Calculated properties

V4Pd intermetallic in Fmmm, no. 69 by vdW-DF3-opt2 → density of states N(E) averaged over approximately EF ± 0.2 eV 1.224 states/eV per atom
Sn2Pb3S4Se in R3m, no. 160, +0.8% biaxial strain parallel to (0001) by HSE06 → theoretical lowest direct bandgap 0.379 eV
sodium rubidium selenide NaRbSe in P4/nmm, no. 129 by vdW-DF-cx → softest optical mode frequency at q = 0 (negative if unstable) -53.17 1/cm
sodium manganese hydride Na3MnH6 in R-3, no. 148, -1.2% biaxial strain parallel to (11-20) by HSE06 → softest optical mode frequency at q = 0 (negative if unstable) 102.0 1/cm
ordered Cs0.5K0.5H in R3m, no. 160 by LDA → static dielectric constant 7
rhombohedral GeTe, ε_[1-100] = -1%, uniaxial by HSE06 → volume 27 Å³ per atom [observed: unstrained GeTe (Fm-3m): volume 27.27 Å³/atom (diffraction)]
La2Sr2O2S3 in C2/m, no. 12 by MACE-MPA-0+D3(BJ) (machine-learned potential) (remark: without LO-TO splitting) → highest phonon wavenumber at q = 0 (without LO–TO splitting) 524 1/cm
copper indium aluminum sulfide Cu2InAlS4 in I-42m, no. 121 by r2SCAN → theoretical band gap 0.9 eV
magnesium fluoride MgF2 in Pa-3, no. 205, pressure: 4 GPa by MS2 → theoretical lowest direct bandgap 7.827 eV [observed: MgF2 (P42/mnm) at ambient pressure: optical gap 11.8 eV (single crystal, approximate one-photon absorption edge)]
ordered TiTa0.5Nb1.5 in Cmmm, no. 65 by PBEsol → θD^el 232.5 K
Ta2HfS5Se in P3m1, no. 156 by r²SCAN+D3(BJ) → E_form -1.4 eV per atom
TiTa5 intermetallic in C2/m, no. 12 by r2SCAN → theoretical density 14.74 g/cc, mean NN distance 2.831 Å, lattice parameter a 9.861 Å, cell length b 4.664 Å, c lattice constant 5.725 Å, β (conventional cell) 125.4 degrees
CsAu intermetallic in Fm-3m, no. 225 by HSE06 → lattice parameter a 7.463 Å, theoretical density 5.270 g/cc, mean NN distance 3.732 Å [observed: CsAu (CsCl type, Pm-3m): density 7.065 g/cm³]
TiRhAg2Al8 intermetallic in P422, no. 89, at the lattice parameters of TiRhCu2Al8 by PBEsol+DMFT → largest paramagnetic-state d-shell local moment at long times 0.298 μ_B, largest instantaneous d-electron local moment 1.677 μ_B, quasi-particle mass in units of the bare band mass 1.093
LaBr2 in R3m by rVV10 → mean Fermi velocity ⟨vF⟩ 1.055 10⁵ m/s
Cs2AgTaSe4 in Fddd, -1% uniaxial strain along [010] by r2SCAN → volume 36 Å³ per atom
ordered In0.4Al0.6N in R3m, no. 160, +2% biaxial strain parallel to (0001), zero out-of-plane strain by PBEsol → strain energy 11.80 meV per atom, avg. in-plane stress (+ = tension) 7.315 GPa
YRhCoP2 in I-4m2 by r2SCAN (remark: not the ground state) → theoretical density 7.006 g/cc, mean NN distance 2.458 Å, lattice parameter a 3.945 Å, c lattice constant 9.523 Å, mean bond length between the Y site and its 16 nearest neighbours 3.056 Å
Sn2Sc6SiTe3 in C2/m, no. 12, pressure: 2 GPa by HSE06 → density of states N(E) averaged over approximately EF ± 0.4 eV 0.170 states/eV per atom
beta-Ga2O3 in C2/m, -3% biaxial strain in the (001) plane by PBEsol → strain energy 19.10 meV per atom, avg. in-plane stress (+ = tension) -8.954 GPa
potassium scandium fluoride K2ScF5 in P4/mmm, no. 123 by PET-MAD-S 1.6 (machine-learned potential) → bulk elastic modulus 26 GPa
titanium cobalt silicide Ti4CoSi in I422, no. 97 by HSE06 → theoretical band gap 0.0 eV
Co4Rh intermetallic in I4/m, no. 87, -1% biaxial strain parallel to (001) by HSE06 → density of states N(E) averaged over approximately EF ± 0.2 eV 0.431 states/eV per atom, degree of spin polarisation around EF -48.61 %, maximum spin magnetic moment on a single atom 2.107 μ_B, strain energy 0.929 meV per atom, avg. in-plane stress (+ = tension) -0.764 GPa
MnCoRuSn intermetallic in Pmmm, no. 47 by r2SCAN → theoretical density 9.602 g/cc, mean NN distance 2.656 Å, average bond length from Co to its 14 closest atoms 2.833 Å, average bond length from Ru to its 14 closest atoms 2.833 Å